bismuth orthophosphate (Cmcm)
functional: PET-MAD-S 1.6 (machine-learned potential)
volume: 14.3 A^3/atom
measured: BiPO4 (P21/m): volume = 13.44 Å³/atom (diffraction)

InAl5N2As4 (P3m1)
functional: DFT (PBEsol)
volume: 19.2 A^3/atom

C4H12CuN2O4 (P21/c)
functional: r2SCAN+D3(BJ)
volume: 8.1 A^3/atom
measured: volume = 8.71 Å³/atom (295 K, diffraction)

lead dibromide (R-3m)
functional: r2SCAN+rVV10
volume: 35.3 A^3/atom
measured: PbBr2 (Pnma): volume = 30.34 Å³/atom (diffraction)

P (Pa-3), at 4.5 GPa
functional: DFT-LDA
volume: 13.6 A^3/atom
measured: P (Cmce) at ambient pressure: volume = 19.03 Å³/atom (293 K, diffraction)

Ga2Co4FeMn (R-3m), R-3m-ordered, unlike-pair fraction 50%
functional: MACE-MPA-0 (machine-learned potential)
volume: 11.9 A^3/atom

Co3Ti3GeSi2 (P-6), under uniaxial strain of -1.5% in the [0001] direction
functional: SevenNet-0 (machine-learned potential)
volume: 13.2 A^3/atom

IrTa9 (C2/m), under uniaxial strain of +2% in the [010] direction
functional: DFT (PBEsol)
volume: 17.3 A^3/atom

IrRu3 (P3m1), -3.6% isotropic strain within the (0001) plane
functional: DFT (PBEsol)
volume: 12.8 A^3/atom

La6As2P3Te (C2/m)
functional: MACE-MPA-0 (machine-learned potential)
volume: 29.4 A^3/atom

Gd3CaSe4 (Cmmm)
functional: SevenNet-0 (machine-learned potential)
remark: not the ground state
volume: 25.2 A^3/atom

Ge3Si4C5 (P3m1)
functional: PET-OMat-S (machine-learned potential)
volume: 12.8 A^3/atom